- layered perovskite Sr₂MoO₄: MACE-MPA-0 (machine-learned potential) cell volume per atom 14.8 Å3/atom
- Al4B3Sb3As4 in R3m: DFT (PBEsol) cell volume per atom 21.1 Å3/atom
- Fe3CoN4 in P-43m, +1.5% biaxial strain in the (001) plane: OFR2 cell volume per atom 9.4 Å3/atom
- Ni₁₂AlP₃ in P4/mmm, at 12 gigapascals: DFT (PBEsol) cell volume per atom 9.9 Å3/atom
- SrAuCuGe₂ in I-4m2: r2SCAN meta-GGA cell volume per atom 20.0 Å3/atom
- cubic PbTiO3 in Pm-3m: DFT-LDA cell volume per atom 11.8 Å3/atom; vs experiment: PbTiO3 (P4mm): volume 12.62 Å³/atom (298 K, diffraction)
- tetragonal SrHfO3 in I4/mcm: r2SCAN meta-GGA cell volume per atom 13.6 Å3/atom
- Ir₈Ni in I4/mmm, (110) biaxial strain, ε = +2%: r2SCAN meta-GGA cell volume per atom 14.3 Å3/atom
- CdMoF₆ in R-3: WC cell volume per atom 14.4 Å3/atom
- InGe₂Te₃ in Immm, (001) biaxial strain, ε = -1.5%: PET-OMat-S (machine-learned potential) cell volume per atom 28.0 Å3/atom
- LaCu2Ga in P63/mmc: AM05 cell volume per atom 18.9 Å3/atom
- Fe3Ni in Cmmm: MACE-MPA-0 (machine-learned potential) cell volume per atom 11.8 Å3/atom
- La2RhCuGe4 in Amm2: DFT (PBEsol) cell volume per atom 19.9 Å3/atom
- W₃Se₄ in R-3: MACE-MPA-0 (machine-learned potential) cell volume per atom 22.3 Å3/atom
- Fe3Co in Immm, +1.5% biaxial strain in the (010) plane: MACE-MPA-0 (machine-learned potential) cell volume per atom 12.0 Å3/atom
- C₁₂H₄F₄Cl₂Se₂ in P-1: rVV10 (remark: doubtful: the cell isn't fully relaxed) cell volume per atom 13.3 Å3/atom
- BiGa3N4 in Pmm2: GFN1-xTB (tight binding) cell volume per atom 14.4 Å3/atom
- Nb₃Ir in Pm-3n: DFT-LDA cell volume per atom 16.3 Å3/atom; vs experiment: volume 16.89 Å³/atom (diffraction)
- C₂H₁₂F₆N₆Ti in C2/m, at 4 gigapascals: rVV10 cell volume per atom 8.4 Å3/atom
- Pt₂Cu₃ in I4/mmm: HSEsol cell volume per atom 12.8 Å3/atom
- GaAl₃AsSb₃ in P3m1, (10-10) biaxial strain, ε = +2%: r2SCAN meta-GGA cell volume per atom 28.7 Å3/atom
- Cu3AuSn6 in R-3m, -1% uniaxial strain along [0001]: PET-MAD-S 1.6 (machine-learned potential) cell volume per atom 21.6 Å3/atom
- CaV₃O₆ in R3m: PBE+U cell volume per atom 10.9 Å3/atom
- Sc₂O₃ in R-3: rigid-ion Morse (force field) cell volume per atom 12.4 Å3/atom; vs experiment: Sc2O3 (Ia-3): volume 11.92 Å³/atom (diffraction)
- Ba₂CdF₆ in I4/mmm: DFT (PBEsol) cell volume per atom 16.5 Å3/atom
- Ti₃ZrS₃Se₅ in Cm, at 8 gigapascals: GFN1-xTB (tight binding) (remark: doubtful: it relaxed to a cell whose proportions differ from the given one's by over 8%) cell volume per atom 17.1 Å3/atom
- Hg3STe2 in P3m1: DFT (PBEsol) cell volume per atom 31.5 Å3/atom
- rhombohedral Bi in R-3m, -2% biaxial strain in the (10-10) plane: DFT (PBEsol) (remark: doubtful: this method may have relaxed the cell to another structure than the given one) cell volume per atom 34.2 Å3/atom; vs experiment: unstrained Bi (R-3m): volume 34.99 Å³/atom (4 K, diffraction)
- C₁₀H₆Cl₂N₂O₄ in P-1, (001) biaxial strain, ε = -1%: rVV10 cell volume per atom 11.4 Å3/atom; vs experiment: unstrained C10H6Cl2N2O4 (P-1): volume 12.18 Å³/atom (230 K, diffraction)
- Zr₃PtS₆Se₂ in P3m1, (0001) biaxial strain, ε = -1.5%: HSE06+D3 cell volume per atom 22.7 Å3/atom
- CH₄N₂O in P2₁2₁2, at 1 gigapascals: rVV10 cell volume per atom 7.8 Å3/atom
- Mg₂SnZnSe₄ in C2/m: WC cell volume per atom 21.9 Å3/atom